DFT results

calcium phosphide (Ca2P) (space group Pnnm, orthorhombic) / PET-OMat-S (machine-learned potential) / formation energy -0.87 eV/atom
Na2TlSbSe4 (space group I-42m, tetragonal), at the lattice parameters of Na2TlPSe4 / DFT-r2SCAN / lowest optical phonon at the zone centre (negative if imaginary) 27.61 cm⁻¹ / mean electronic relative permittivity 6.033 / long-wavelength refractive index (mean over directions) 2.456
BaSr2MgSi2O8 (space group P-3m1, trigonal) / DFT-HSE06 / lowest optical phonon at the zone centre (negative if imaginary) 64.25 cm⁻¹
lithium magnesium bromide (Li2MgBr4) (space group Cmmm, orthorhombic) / PBE0 (remark: without LO-TO splitting) / highest zone-center phonon frequency 335 cm-1
sodium thallium bromide (NaTl3Br4) (space group Cmmm, orthorhombic) / DFT-PBEsol (remark: without LO-TO splitting) / highest zone-center phonon frequency 115 cm-1
hafnium molybdenum silicide (HfMoSi) (space group P-62m, hexagonal) / PET-OMAD-S (machine-learned potential) / shear modulus (Hill average) 91.41 GPa / Young's modulus (Hill average) 234.3 GPa / elastic constant C11 302.9 GPa / elastic constant C12 118.2 GPa / elastic constant C13 132.8 GPa / elastic constant C33 242.3 GPa
L21 LaAg2In / DFT-PBEsol / density 8.693 g/cm³ / mean distance to the nearest neighbour 3.077 Å / lattice constant a 7.105 Å / mean distance from the La site to its 8 nearest neighbours 3.077 Å; vs measured: a = 7.156 Å (diffraction)
Nb-Co-Al-Ga compound Nb3CoAl3Ga2 (space group P-62m, hexagonal) / MACE-MPA-0 (machine-learned potential) (remark: without LO-TO splitting) / highest zone-center phonon frequency 340 cm-1